Calculated properties

| Formula | Space group | System | Method | Remark | Result | expt. |
|---|---|---|---|---|---|---|
| hexagonal Er3Zr3RuPd2 | P-62m, #189 | - | r2SCAN | - | shear modulus 17.1 GPa; Young's modulus 48.6 GPa | - |
| trigonal Ni8O7 | P-3m1, #164 | - | r2SCAN | - | density 6.98 g/cm³; energy above competing phases 55 meV/atom; cohesive energy 4.84 eV/atom; states at Fermi level 0.06 per eV per atom | - |
| Cs2Au3Se4 | Fmmm | - | PBEsol | - | net moment 0.00 μB/atom | - |
| orthorhombic Rh2GeAs | Pmn21, #31 | (101)-oriented surface, slab: large | BEEF-vdW, on RPBE's structures | - | adsorption energy of H by BEEF-vdW -0.08 eV; adsorption energy of S by BEEF-vdW -0.51 eV; adsorption energy of H less that of S by BEEF-vdW 0.43 eV | - |
| HfNi8InGa6 | Pm-3m | - | r2SCAN+rVV10 | - | net moment 0.00 μB/atom | - |
| cubic CaRhGe3 | Pm-3n, #223 | - | r2SCAN | - | bulk modulus 99 GPa | - |
| rhombohedral VW8In | R3m, #160 | - | r2SCAN | the magnetic order is undecided | largest atomic moment 0.91 μB; magnetisation 0.00 T; size of the spin polarisation at Fermi level 0.00 %; lead of parallel spins over the best other order -3 meV per magnetic atom | - |
| tetragonal Ti3Cu2CdGa6 | P4/mmm, #123 | - | r2SCAN+rVV10 | - | density 7.46 g/cm³; energy above competing phases 39 meV/atom; cohesive energy 3.91 eV/atom; states at Fermi level 0.37 per eV per atom | - |
| orthorhombic Fe2As | Amm2, #38 | - | r2SCAN | - | largest atomic moment 2.93 μB; magnetisation 0.00 T; size of the spin polarisation at Fermi level 0.00 %; lead of parallel spins over the best other order -26 meV per magnetic atom | Fe2As (P4/nmm): ordered moment = 1.28 μB (for Fe, 290 K, Fe I site) |
| tetragonal Rb2NpO4 | I4/mmm, #139 | - | r2SCAN | - | bulk modulus 58 GPa | - |
| orthorhombic CaHfS3 | Pnma, #62 | - | HSE06 | - | theoretical band gap 1.49 eV | - |
| MgCu2Si2 | I4/mmm | (102) surface | r2SCAN | - | work function 4.26 eV | - |
| triclinic Ca5YWO5NF6 | P1, #1 | - | HSE06 | - | theoretical band gap 4.66 eV | - |
| columbite-type NiV2O6 | - | - | r2SCAN+U+rVV10 | the magnetic order is undecided | largest atomic moment 1.66 μB; magnetisation 0.27 T; lead of parallel spins over the best other order 0.0 meV per magnetic atom | - |
| orthorhombic Li3NbSe4 | Pna21, #33 | (201)-oriented surface | r2SCAN+rVV10 | - | surface energy 0.36 J/m2 | - |
| NiScAlO4 | P4122 | (001) surface | r2SCAN+U | - | surface energy 1.72 J/m2 | - |
| IrGe4 | P3121 | - | r2SCAN | - | volume 17.6 Å³/atom | - |
| orthorhombic MgNiIr5CdB2 | Cmmm, #65 | (110)-oriented surface | r2SCAN | - | surface energy 2.16 J/m2 | - |
| trigonal NiTe3 | P-3m1, #164 | (02-21)-oriented surface, spin polarisation off | r2SCAN+rVV10 | - | surface energy 0.38 J/m2 | - |
| tetragonal Mg4MnTe5 | I-4, #82 | - | r2SCAN+rVV10, without spin-orbit coupling, averaged at 300 K, over all directions | - | mean hole mass 0.95 mₑ | - |
| orthorhombic NaNbO3 | Pnma, #62 | - | r2SCAN | - | density 4.66 g/cm³; energy above competing phases 7 meV/atom; cohesive energy 5.93 eV/atom | NaNbO3 (orthorhombic, Pbcm): density = 4.55 g/cm³ |
| triclinic KSr7Ir4Ta4O24 | P-1, #2 | - | r2SCAN | - | energy of formation -2.61 eV/atom | - |
| K2TlIn3O6 | C2/m | (001) surface | r2SCAN | - | ionization energy 2.85 eV | - |
| tetragonal Fe3NiAl4 | P4/mmm, #123 | - | r2SCAN | - | net moment 0.29 μB/atom | - |
| ScCu4Ga | F-43m | - | LDA | - | shear modulus 68 GPa; Young's modulus 178 GPa | - |
| SrMgTe2 | P21/c | - | HSE06 | - | theoretical least direct gap 2.70 eV; theoretical band gap with spin-orbit coupling 2.51 eV | - |
| tetragonal CaLa2Gd2MgSi2O12 | I41/acd, #142 | - | HSE06 | - | theoretical least direct gap 4.45 eV | - |
| tetragonal SrTaO3 | I4/mcm, #140 | - | r2SCAN | - | shear modulus 81 GPa; Young's modulus 214 GPa | - |
| rhombohedral Ca3Si8H | R-3m, #166 | (0001)-oriented surface | r2SCAN | on (0001), with the saddle 0.02 eV below the gas | barrier to splitting gaseous H2O in r2SCAN 0.00 eV | - |
| trigonal LaY2Ag3F12 | P3, #143 | - | r2SCAN | - | net moment 0.00 μB/atom | - |
| orthorhombic LaCuMgS3 | Cmcm, #63 | - | a hybrid's calculation of manganese's light (HSE06 ΔSCF on r2SCAN+U's structure, scaled to measurement) | - | energy of Mn²⁺'s emission 1.91 eV | - |
| α-PbO2-type GeO2 | - | - | SCAN | - | density 6.32 g/cm³ | GeO2 (tetragonal, P42/mnm): density = 6.3 g/cm³ |